{"formula": "Ba3SSe2", "sg": "No. 164", "xc": "PBE0", "computed band gap [eV]": 3.5}
{"formula": "In2Ag3Ni", "sg": "No. 10", "xc": "HSE06", "computed band gap [eV]": 0.0}
{"formula": "Pt10SnGe", "sg": "P-1", "xc": "GAM", "computed band gap [eV]": 0.0}
{"formula": "Pd8MoCr", "sg": "No. 83", "xc": "PBEsol", "remark": "not the ground state", "lowest zone-center optical phonon frequency (negative if imaginary) [cm-1]": 112.1}
{"formula": "wurtzite-stannite HgCu2GeS4", "xc": "PBEsol", "remark": "doubtful: the gap is so narrow that the bands may be crossed or inverted", "computed band gap [eV]": 0.1, "experimental value": "band gap 1.6 eV (high-temperature orthorhombic)"}
{"formula": "Ga3V2Nb", "sg": "No. 12", "xc": "HSE06", "lowest zone-center optical phonon frequency (negative if imaginary) [cm-1]": 151.7}
{"formula": "GaAl2Cd3Ir6", "sg": "No. 65", "xc": "PBEsol", "vL (polycrystal) [km/s]": 4.614, "polycrystalline transverse sound velocity [km/s]": 2.350, "Debye temperature from elastic wave velocities [K]": 318.9}
{"formula": "Re2Fe2TiSc", "sg": "No. 44", "xc": "r2SCAN", "remark": "doubtful", "formation enthalpy [eV atom⁻¹]": -0.2}
{"formula": "KNa2H3F6", "sg": "C2/m", "xc": "HSE06+BSE", "electron–hole binding energy of the lowest direct excitonic state [eV]": 2.301, "energy of the first bright exciton [eV]": 6.963, "index of refraction at 589 nm (excitons included)": 1.370}
{"formula": "NiNa2O2", "sg": "No. 166", "case": "in the unit cell of Ag2NiO2", "xc": "HSE06", "remark": "doubtful: it relaxed to a cell whose proportions differ from the given one's by over 8%", "magnetic moment [Bohr magnetons per atom]": 0.3}
{"formula": "BaBiO2I", "sg": "I4mm", "xc": "HSE06", "mean atomic volume [A^3/atom]": 25, "experimental value": "BaBiO2I (Cmcm): volume 24.69 Å³/atom (diffraction)"}
{"formula": "Al3BP3As", "sg": "No. 25", "xc": "HSE06", "computed smallest valence-to-conduction band gap at the same k-point [eV]": 1.268}
{"formula": "Ru2SrGeAs", "sg": "No. 107", "case": "biaxial ε∥ = +1%, (001) plane", "xc": "r2SCAN", "mean atomic volume [A^3/atom]": 19}
{"formula": "Mg2Pt3As", "sg": "R-3m", "case": "on the lattice of Mg2Ni3As", "xc": "PBEsol+SOC", "D(E) averaged from about 0.2 eV below to about 0.2 eV above EF [states/eV per atom]": 0.309}
{"formula": "ScK2SbTe2S2", "sg": "No. 10", "xc": "HISS", "computed band gap [eV]": 1.6}
{"formula": "SrRhAs", "sg": "P63/mmc", "xc": "PBEsol", "C33 [GPa]": 88.39, "C44 [GPa]": 28.53, "direction-averaged ωp [eV]": 4.907, "basal-plane Drude plasma energy ħω_p [eV]": 5.856, "Drude plasma energy ħω_p along the c axis [eV]": 1.910, "ρ0λ averaged over transport directions [10⁻¹⁶ Ω m²]": 11.18}